Compound & Symmetry & Case & Functional & Remark & Magnetic moment [μB per atom] & experiment \\
\hline
manganese sulfide & R-3m, rhombohedral & under biaxial strain of +3% in the (10-10) plane & DFT-PBEsol & - & 0.0 & - \\
B2 MnNi & - & - & DFT-r2SCAN & not the ground state & 0.0 & - \\
neodymium monosulfide & Fm-3m, cubic & +2.4% uniaxial strain parallel to [001] & PBEsol+U & doubtful: the cell isn't fully relaxed & 1.8 & - \\
Fe3CoPtNi & P4mm & - & DFT-r2SCAN & - & 2.0 & - \\
Fe3Pt2Ni & P4/mmm, tetragonal & fixed Fe3Co2Ni cell & WC & - & 1.5 & - \\
BiVS4 & P2/m, monoclinic & - & DFT (LDA) & - & 0.0 & - \\
TiFe6Ge6 & P6/mmm, hexagonal & - & DFT (LDA) & - & 0.6 & - \\
RhCo & P-6m2 & - & rSCAN & - & 1.4 & - \\
HfMo2ReS8 & P3m1, trigonal & fixed TiMo2ReS8 cell & PBE+D3(BJ) & - & 0.0 & - \\
RuCoPdNi & Pmmm, orthorhombic & under biaxial strain of -3% in the (001) plane & DFT-PBEsol & - & 0.9 & - \\
CrNbCSi & R3m & at 4.5 GPa & LAK & - & 0.5 & - \\
Rb3MnF6 & P-1, triclinic & - & PBE+U & - & 0.4 & - \\
VSeTe & - & sheet, on the lattice of MoSeTe & PW91 & - & 0.3 & - \\
MnFe2Pt2Co7 & Pmm2, orthorhombic & - & DFT-PBEsol & - & 1.7 & - \\
EuZn2Ge2 & P4/nmm, tetragonal & - & DFT-PBE & - & 1.4 & EuZn2Ge2 (I4/mmm): saturation moment per atom = 1.32 μB (powder, in a saturating field, 2 K, magnetization at 5.5 T) \\
WCr3O8 & Pm, monoclinic & - & DFT-r2SCAN & - & 0.6 & - \\